{"formula": "MgAl2SnO6", "sg": "P-3m1", "case": "on the lattice of MgGa2SnO6", "xc": "DD-RSH-CAM+SOC", "computed energy band gap [eV]": 2.94}
{"formula": "K3Tl2InO6", "sg": "C2/m", "xc": "LDA", "remark": "doubtful", "hole effective mass mh* harmonically averaged over directions [m0]": 1.175}
{"formula": "Ba2ZnTe2F2", "sg": "P-4m2", "xc": "GLLB-SC", "hole effective mass mh* harmonically averaged over directions [m0]": 0.759}
{"formula": "ZnH4O2BrCl", "sg": "Cm", "xc": "PBEsol", "remark": "without LO-TO splitting", "highest phonon wavenumber at q = 0 (without LO–TO splitting) [cm^-1]": 3460}
{"formula": "CuAg3", "sg": "Pm-3m", "case": "on the lattice of PdAg3", "xc": "r²SCAN", "electron-phonon coupling parameter": 0.210, "electronic mean free path ℓ at 300 K [nm]": 29.20}
{"formula": "PNO2Cl6", "sg": "C2/m", "xc": "HISS", "computed energy band gap [eV]": 2.96}
{"formula": "Ti2RuZn", "sg": "P4/mmm", "xc": "rev-vdW-DF2", "Debye temperature derived from elastic moduli [K]": 435.0}
{"formula": "RuIn3", "sg": "P42/mnm", "xc": "HSE06", "computed energy band gap [eV]": 0.58}
{"formula": "LiRhF4", "sg": "Cmmm", "case": "uniaxial [010] strain of +2.4%", "xc": "SG4", "strain energy per atom [meV atom⁻¹]": -0.177, "uniaxial stress σ (positive in tension) [GPa]": 0.510}
{"formula": "L12 Fe3Ga", "case": "biaxially strained by +2% in the (001) plane", "experimental value": "unstrained Fe3Ga (Fm-3m): ordered moment 2.5 μB (for Fe)", "xc": "PBEsol", "average DOS within approximately ±0.2 eV of the Fermi level [states/eV per atom]": 0.523, "average Fermi velocity [10⁵ m/s]": 2.735, "spin polarisation of the electronic states near the Fermi level [%]": -11.22, "maximum local spin moment [Bohr magnetons]": 2.393, "strain energy per atom [meV atom⁻¹]": 2.070, "mean in-plane stress (negative in compression) [GPa]": 1.435}
{"formula": "RbPbSbCl6", "sg": "P312", "xc": "PBEsol+D3", "remark": "doubtful: it relaxed to a cell whose proportions differ from the given one's by over 8%", "mean atomic volume [Å³/atom]": 32.7}
{"formula": "anti-NiAs-type niobium nitride", "case": "uniaxial [1-100] strain of -0.75%", "experimental value": "unstrained NbN (P63/mmc): volume 10.55 Å³/atom (diffraction)", "xc": "LDA", "mean atomic volume [Å³/atom]": 10.5}
{"formula": "K3TeH", "sg": "Pm-3m", "xc": "LDA", "formation energy [eV/atom]": -0.87}
{"formula": "Ta7Cr", "sg": "Cmmm", "xc": "HSE06", "computed energy band gap [eV]": 0.00}
{"formula": "ZnCdSi2P3As", "sg": "P1", "xc": "r2SCAN+D4", "remark": "doubtful", "conduction-band effective mass [m0]": 0.43}
{"formula": "MnS2 (manganese disulfide)", "sg": "R-3m", "case": "biaxially strained by +2.4% in the (0001) plane", "experimental value": "unstrained MnS2 (Pa-3): volume 18.76 Å³/atom (diffraction)", "xc": "rVV10", "mean atomic volume [Å³/atom]": 20.4}
{"formula": "Be3HgTe4", "sg": "P-43m", "case": "biaxially strained by -1.5% in the (110) plane", "xc": "r²SCAN", "D_calc [g cm⁻³]": 6.100, "average nearest-neighbor distance ⟨dNN⟩ [Å]": 2.498, "minimum distance from Hg to its nearest neighbors [Å]": 2.730, "longest Hg bond length in the first coordination shell [Å]": 2.737, "strain along the (110) plane normal [%]": 1.069}
{"formula": "Ca2SnI6", "sg": "C2/m", "xc": "mTASK", "conduction-band effective mass [m0]": 0.76}
{"formula": "BaSr3C8", "sg": "C2", "xc": "PET-OMat-S (machine-learned potential)", "aggregate shear-wave velocity VS [km s⁻¹]": 2.030, "Debye temperature derived from elastic moduli [K]": 248.2}
{"formula": "AgCu5", "sg": "Pmmm", "xc": "r²SCAN", "minimum optical phonon frequency ω_min at the Γ point (imaginary modes negative) [cm^-1]": 80.99}
{"formula": "LaPdGe2Si", "sg": "I4mm", "case": "biaxially strained by +2% in the (100) plane", "xc": "PBEsol", "average DOS within approximately ±0.2 eV of the Fermi level [states/eV per atom]": 0.258, "mean in-plane stress (negative in compression) [GPa]": 2.639}
{"formula": "LaZnGa2", "sg": "R-3m", "xc": "r2SCAN+SOC", "computed energy band gap [eV]": 0.00}
{"formula": "Mo2CoP", "sg": "Amm2", "case": "in the Ta2CoP lattice", "xc": "PBEsol", "remark": "doubtful", "electron-phonon coupling parameter": 0.430, "electronic mean free path ℓ at 300 K [nm]": 4.259}
{"formula": "YLuH4", "sg": "P4/mmm", "case": "1 + 1 superlattice", "xc": "HSE06", "bulk elastic modulus [GPa]": 90}